Computed values

With rev-vdW-DF2, we obtain for ordered CdS₀.₂₅Se₀.₇₅ in P4/mmm, no. 123 a density of 6.628 g/cm³, a mean distance to the nearest neighbour of 2.778 Å, a lattice constant a of 3.992 Å, a lattice constant c of 11.29 Å and a mean distance from the Cd site to its 3 nearest neighbours of 2.803 Å.
With GGA-PBE, we obtain for Ba₃WSe₆ in Fm3̄m, no. 225 a density of 5.312 g/cm³, a mean distance to the nearest neighbour of 2.833 Å, a lattice constant a of 11.02 Å and a mean distance from the Se site to its first shell of neighbours of 2.503 Å.
With LDA, we obtain for ordered GaSb₀.₄As₀.₆ in I4̄m2, no. 119 a density of 5.574 g/cm³, a mean distance to the nearest neighbour of 2.487 Å, a lattice constant a of 4.105 Å, a lattice constant c of 28.88 Å and a mean distance from the Sb site to its 4 nearest neighbours of 2.584 Å.
Calculations on Sc₃Al₂InN₆ in C2/m, no. 12 with GGA-PBEsol yield a density of 5.082 g/cm³, a mean distance to the nearest neighbour of 2.106 Å, a lattice constant a of 9.817 Å, a lattice constant b of 4.383 Å, a lattice constant c of 6.212 Å and a β of the conventional cell of 108.6 °.
As measured, HfC (Fm-3m) has a density of 12.7 g/cm³ (face-centred cubic, theoretical density) and a = 4.64 Å (powder, X-ray diffraction). Calculations on rock-salt hafnium(IV) carbide with GGA-PBE yield a density of 12.56 g/cm³, a mean distance to the nearest neighbour of 2.326 Å, a lattice constant a of 4.652 Å and a mean distance from the Hf site to its 6 nearest neighbours of 2.326 Å.
With GGA-PBEsol, we obtain for GePb₂C₃ in C2/m, no. 12 a density of 8.517 g/cm³, a mean distance to the nearest neighbour of 1.889 Å, a lattice constant a of 17.98 Å, a lattice constant b of 2.771 Å, a lattice constant c of 8.187 Å and a β of the conventional cell of 90.63 °.
Calculations on ordered Hg₀.₈Zn₀.₂Se in R3m, no. 160 with GGA-PBEsol yield a density of 7.584 g/cm³, a mean distance to the nearest neighbour of 2.592 Å, a lattice constant a of 4.269 Å, a lattice constant c of 52.55 Å and a mean distance from the Se site to its 4 nearest neighbours of 2.621 Å.
With GGA-PBEsol, we obtain for In₃As₂Sb in P3m1, no. 156 a density of 5.619 g/cm³, a mean distance to the nearest neighbour of 2.665 Å, a lattice constant a of 4.410 Å, a lattice constant c of 10.81 Å and a mean distance from the In site to its 4 nearest neighbours of 2.703 Å.
With GGA-PBEsol, we obtain for KBa₂Ta₃O₉ in P3̄m1, no. 164 a density of 8.356 g/cm³, a mean distance to the nearest neighbour of 2.184 Å, a lattice constant a of 5.723 Å, a lattice constant c of 7.012 Å and a mean distance from the Ta site to its 6 nearest neighbours of 2.024 Å.
Calculations on K2W3O9 in P-3m1 with GGA-PBEsol yield a density of 7.304 g/cm³, a mean distance to the nearest neighbour of 2.050 Å, a lattice constant a of 5.493 Å, a lattice constant c of 6.732 Å and a mean distance from the K site to its 12 nearest neighbours of 2.745 Å.
Calculations on Sn₂C₃Si₃ in P3m1, no. 156 with GGA-PBE yield a density of 4.619 g/cm³, a mean distance to the nearest neighbour of 1.982 Å, a lattice constant a of 3.515 Å, a lattice constant c of 12.02 Å and a mean distance from the C site to its 4 nearest neighbours of 2.056 Å.
In experiments on unstrained NbC (Fm-3m), the density is 7.78 g/cm³ (theoretical density). With GGA-PBE, we obtain for rock-salt niobium(IV) carbide (under biaxial strain of +1.5% in the (001) plane) a density of 7.580 g/cm³, a mean distance to the nearest neighbour of 2.227 Å, a shortest distance from Nb to its first shell of neighbours of 2.227 Å, a longest distance from Nb to its first shell of neighbours of 2.272 Å and a strain normal to the (001) plane of -0.503 %.